First-principles data

| compound | symmetry | system | functional | remark | result | observed |
|---|---|---|---|---|---|---|
| La2YGa6 | R-3m | - | DFT (PBEsol) | - | longitudinal speed of sound in a polycrystal 4.812 km/s; transverse speed of sound in a polycrystal 2.930 km/s; elastic Debye temperature 343.1 K | - |
| ordered Cs0.5Rb0.5CdP | P-3m1 | (11-20) surface, 11.0 Å film | hybrid DFT (HSE06) | - | surface energy 0.39 J/m² | - |
| Cu5Ti | F-43m | - | WC | - | density of states within about 0.4 eV of the Fermi level 0.593 states/eV per atom | - |
| MnRbAs | P4/nmm | neutral vacancy on the As sublattice, 24-atom cell | optB88-vdW | doubtful: this method may have relaxed the cell to another structure than the given one | density of states within about 0.4 eV of the Fermi level 0.508 states/eV per atom; spin polarisation near the Fermi level -1.62 %; net spin moment of the cell 0.590 μB; largest spin moment on one atom 3.560 μB | - |
| Zr2Sc2O7 | C2/m | (010) surface, 4.4 Å film | HLE17 | - | ionization energy 7.53 eV | - |
| Sn4TiS5Se5 | - | neutral vacancy on the Se sublattice (site 1 of 5) in a sheet, 30-atom cell, from the pure elements | DFT (LDA) | doubtful: it includes the strain energy of another functional's geometry | formation energy 1.19 eV | - |
| URhSn | P-62m | - | DFT (PBEsol) | - | density of states within about 0.4 eV of the Fermi level 1.937 states/eV per atom; spin polarisation near the Fermi level 79.02 %; largest spin moment on one atom 1.892 μB | ordered moment 2.1 μB (for U, neutron scattering) |
| CuPd2V | Fmmm | Cr atom occupying a vanadium lattice site, 1 in 8 | DFT (PBEsol) | - | density of states within about 0.4 eV of the Fermi level 0.786 states/eV per atom; spin polarisation near the Fermi level 0.78 %; net spin moment of the cell 1.573 μB; largest spin moment on one atom 2.913 μB | - |
| TiCr2NiO6 | R3 | neutral Ti-on-Cr antisite (site 1 of 2), 40-atom cell, from the pure elements | DFT (PBEsol) | - | formation energy -2.70 eV | - |
| Ru2Al3 | I4/mmm | - | PBEsol+DMFT | - | largest lasting moment of a d shell in the paramagnet 0.046 μB; largest instantaneous moment of a d shell 1.365 μB | - |
| TaCr2 | I41/amd | - | DFT (r2SCAN) | - | lattice constant a 4.865 Å; lattice constant c 6.891 Å; density 11.61 g/cm³; mean distance to the nearest neighbour 2.572 Å; mean distance from Ta to its 16 nearest neighbours 2.886 Å | TaCr2 (phase not stated): density 11.23 g/cm³ (X-ray density) |
| V2HfBaO8 | P-3m1 | N atom occupying an O lattice site (3-fold site), 12.5% N | DFT (PBEsol) | - | lattice constant a 5.595 Å; lattice constant c 7.279 Å; mean distance from the doped site to its nearest neighbour 1.746 Å; change in volume per atom 1.510 % | - |
| ordered Fr2KI2.5Cl0.5 | P-3m1 | - | DFT (PBEsol) | - | elastic constant C44 9.48 GPa; energy of mixing from Fr2KI3 and Fr2KCl3 in the P-3m1 structure 12.10 meV/atom; Poisson's ratio (Hill average) 0.321; longitudinal speed of sound in a polycrystal 1.918 km/s; transverse speed of sound in a polycrystal 0.985 km/s; elastic Debye temperature 88.99 K | - |
| Sb2STe2 | - | neutral vacancy on the S sublattice (3-fold site) in a sheet, 40-atom cell, from the pure elements | PET-OMat-S (machine-learned potential) | - | formation energy 1.11 eV | - |
| CdAs2 (cadmium diarsenide) | I4122 | Li atom occupying a Cd lattice site, 1 in 8 | LAK | doubtful: it includes the strain energy of another functional's geometry | substitution energy 0.09 eV | - |
| Y5Ge3 | P63/mcm | Mg atom occupying a Ge lattice site, 1 in 12 | DFT (PBEsol) | - | density of states within about 0.4 eV of the Fermi level 0.749 states/eV per atom | - |
| Sn2CaS3 | I4/mmm | (110) surface, 5.7 Å film | optPBE-vdW | - | ionization energy 4.47 eV | - |
| Pd12V | Im-3 | Au atom occupying a Pd lattice site, 1 in 24 | DFT (r2SCAN) | - | lattice constant a 7.354 Å; mean distance from the doped site to its 11 nearest neighbours 2.770 Å; change in volume per atom 0.678 % | - |
| LiBH4 | Ama2 | Ge substituting for B, 1 in 8 | TASK | - | net spin moment of the cell 1 μB; largest spin moment on one atom 0.162 μB | - |
| Y4Ge2N | I4/mmm | (001) surface, 15.1 Å film | hybrid DFT (HSE06) | - | computed band gap 0.00 eV | - |
| MoO3 (molybdenum(VI) oxide) | P1 | neutral vacancy on the Mo sublattice (site 2 of 4), 32-atom cell, Mo-rich | DFT (r2SCAN) | doubtful: it includes the strain energy of another functional's geometry | formation energy 11.80 eV | - |
| TiSn2S4Se2 | C2/m | - | DFT (LDA) | - | computed band gap 0.00 eV | - |
| Ga2V3 | P4/mbm | (100) surface, 9.8 Å film | DFT (r2SCAN) | - | mean distance to the nearest neighbour 2.502 Å; distance between the film's outermost nuclei 9.006 Å; shortest distance between two atoms 2.462 Å | - |
| In3AuCo | P3m1 | Pb atom occupying an In lattice site (9-fold site), 1 in 18 | PET-OMat-S (machine-learned potential) | - | substitution energy 0.73 eV | - |
| CuRh2 | P-3m1 | neutral vacancy on the Rh sublattice, 27-atom cell | hybrid DFT (HSE06) | - | density of states within about 0.4 eV of the Fermi level 0.744 states/eV per atom | - |
| TiRu4NiAl2 | R-3m | neutral Ru vacancy (14-fold site), 32-atom cell | MS1 | - | density of states within about 0.4 eV of the Fermi level 0.607 states/eV per atom | - |
| MgPt2In | P4/mmm | Hg substituting for In, 1 in 8 | r2SCAN+SOC | - | substitution energy 0.62 eV | - |
| KGeTe3 | P-1 | - | DFT (PBEsol) | - | elastic Debye temperature 122.5 K | - |
| Ba4PBiO | I4mm | Se atom occupying a Bi lattice site, 1 in 5 | MACE-MPA-0 (machine-learned potential) | - | substitution energy -1.18 eV | - |
| InTi2N MAX phase | - | Na atom occupying an In lattice site, 1 in 8 | HISS | - | density of states within about 0.4 eV of the Fermi level 0.378 states/eV per atom | - |
| InAuPd2 | P4/mmm | neutral vacancy on the Au sublattice, 32-atom cell, from the pure elements | r2SCAN-L | doubtful: it includes the strain energy of another functional's geometry | formation energy 1.00 eV | - |
| CuCo2Y5 | Fmmm | neutral Cu-on-Co antisite, 32-atom cell | DFT (LDA) | - | density of states within about 0.4 eV of the Fermi level 1.155 states/eV per atom | - |